{"compound": "Sr5Cr2VO10 (strontium chromium vanadium oxide)", "space_group": "I4mm, #107", "method": "r²SCAN", "total magnetic moment per atom [Bohr magnetons per atom]": 0.10}
{"compound": "Cu2FeSnSe4", "space_group": "I-42m", "system": "-0.5% uniaxial strain along [110]", "method": "PBEsol", "total magnetic moment per atom [Bohr magnetons per atom]": 0.45}
{"compound": "intermetallic Ni3Fe", "space_group": "I4/mmm, #139", "method": "PBE", "total magnetic moment per atom [Bohr magnetons per atom]": 1.17, "experimental value": "Ni3Fe (Cu3Au type, Pm-3m): saturation moment per atom 1.2 μB (0 K, ordered state)"}
{"compound": "CrMn5GaGe (chromium manganese gallium germanide)", "space_group": "Amm2, #38", "system": "[001]–[010] shear strain: +1.8%", "method": "PBEsol", "remark": "doubtful", "total magnetic moment per atom [Bohr magnetons per atom]": 0.78}
{"compound": "CaMnO3", "space_group": "Pnma", "system": "spins ferromagnetic", "method": "PBEsol", "total magnetic moment per atom [Bohr magnetons per atom]": 0.60}
{"compound": "intermetallic Fe7Ni", "space_group": "P-6m2, #187", "method": "PBEsol", "total magnetic moment per atom [Bohr magnetons per atom]": 0.21}
{"compound": "intermetallic CoPd", "space_group": "R-3m, #166", "method": "r²SCAN", "total magnetic moment per atom [Bohr magnetons per atom]": 1.11, "experimental value": "CoPd (Fm-3m): saturation moment per atom 1.16 μB (extrapolated to 0 K and infinite field, magnetic induction)"}
{"compound": "LiNiO2", "space_group": "R-3m", "system": "at 10 GPa", "method": "r²SCAN", "total magnetic moment per atom [Bohr magnetons per atom]": 0.25}
{"compound": "LiCr2IO6", "space_group": "P-31m", "method": "PBE+U", "total magnetic moment per atom [Bohr magnetons per atom]": 0.00}
{"compound": "intermetallic CoPt", "space_group": "Pm-3m, #221", "method": "PBEsol", "total magnetic moment per atom [Bohr magnetons per atom]": 1.12, "experimental value": "CoPt (P4/mmm): net moment 1.2 μB/atom"}
{"compound": "intermetallic FeCo2Pd", "space_group": "P-6m2, #187", "method": "PBE", "total magnetic moment per atom [Bohr magnetons per atom]": 1.55}
{"compound": "hexagonal iron germanide", "space_group": "P6/mmm, #191", "system": "antiferromagnetic order between adjacent (0001) planes", "method": "PBEsol", "total magnetic moment per atom [Bohr magnetons per atom]": 0.00, "experimental value": "FeGe (cubic B20, P213): saturation moment per atom 0.5 μB"}
{"compound": "Co3SeSn2Te", "space_group": "R3m, #160", "system": "-3% (10-10) biaxial strain", "method": "PBEsol", "total magnetic moment per atom [Bohr magnetons per atom]": 0.09}
{"compound": "intermetallic Mn3Co2Ni", "space_group": "P4/mmm, #123", "method": "r²SCAN", "total magnetic moment per atom [Bohr magnetons per atom]": 2.18}
{"compound": "Li2NiMn3O8 (lithium nickel manganese oxide)", "space_group": "R-3m, #166", "method": "r²SCAN", "remark": "not the ground state", "total magnetic moment per atom [Bohr magnetons per atom]": 0.79, "experimental value": "LiNi0.5Mn1.5O4 (cation-ordered cubic spinel, P4332): saturation moment per atom 0.4571 μB (powder, 2 K, VSM magnetization isotherm)"}
{"compound": "Ca2LaFeO6", "space_group": "R-3", "system": "-2.4% biaxial strain in the (0001) plane", "method": "PBE+U", "total magnetic moment per atom [Bohr magnetons per atom]": 0.30}